| compound | space group | method | remark | net spin moment [μB per atom] | observed |
|---|---|---|---|---|---|
| PtPd14Mg | P4/mmm | r2SCAN | - | 0.3 | - |
| SnZr15Lu16O56 | Cm | r2SCAN | - | 0.0 | - |
| RhNiP | P4/nmm | r2SCAN | - | 0.0 | - |
| KZnAsO4 | I-4 | r²SCAN+rVV10 | - | 0.0 | - |
| hexagonal Mn3Ge | - | r2SCAN | - | 0.7 | Mn3Ge (D0_22, I4/mmm): saturation moment per atom 0.23 μB (298 K, composition Mn3.4Ge) |
| GaPtY2 | P2_1/m | r2SCAN | - | 0.0 | - |
| half-Heusler MgLiSb | - | r²SCAN+rVV10 | - | 0.0 | - |
| ZnCu2SiSe2S2 | C2 | r2SCAN | - | 0.0 | - |
| Ba24BiSc23O60 | Pm | r2SCAN | - | 0.0 | - |
| Pd6MnNb | P4/mmm | r2SCAN | - | 0.0 | - |
| Cu2Pt3Ba | P6/mmm | r2SCAN | - | 0.0 | - |
| UAgF6 | P4_2/mcm | r2SCAN | the magnetic order is undecided | 0.0 | - |
| B1 CdO | - | r²SCAN+rVV10 | - | 0.0 | - |
| CsNd2CuS4 | Cmcm | HSE06 | 4f moments left out | 0.0 | - |
| TlSm2Te | R-3m | r²SCAN+rVV10 | 4f moments left out | 0.0 | - |
| paraelectric NbLiO3 | - | r2SCAN | - | 0.0 | - |
| ScRbO2 | P6_3/mmc | HSE06 | - | 0.0 | - |
| GeNb3Te6 | Pnma | r²SCAN+rVV10 | the magnetic order is undecided | 0.0 | - |
| Ag5SiO4 | Pnnm | HSEsol | - | 0.0 | - |
| Ba4NaSb3O12 | Im-3m | r2SCAN | - | 0.0 | - |
| BaH2 | Pnma | r2SCAN | - | 0.0 | - |
| ordered Cs1.5K3.5Au | Cmmm | r2SCAN | - | 0.0 | - |
| In5Ba2P5 | Pnma | r²SCAN+rVV10 | - | 0.0 | - |
| In4Se3S2 | C2/m | r²SCANh | - | 0.0 | - |
| RuCa3LiO6 | R-3c | r2SCAN | - | 0.0 | - |
| Na6In5SnSb6 | P31m | r2SCAN | - | 0.0 | - |
| Ba3La4O9 | Cc | HSE06 | - | 0.0 | - |
| Ta7CrGa8F48 | P1 | r2SCAN | the magnetic order is undecided | 0.1 | - |
| Ti3Bi2 | R-3m | r2SCAN | - | 0.0 | - |
| SnRuCe | C2/m | r²SCAN+rVV10 | - | 0.0 | saturation moment per atom 0.2367 μB (monoclinic CeCoAl-type 3c superstructure, single crystal, along c, 1.8 K, vibrating sample magnetometry) |
| SiTeS | P21/c | HSE06 | - | 0.0 | - |
| BiSm2O2 | I4/mmm | r²SCAN+rVV10 | 4f moments left out | 0.0 | - |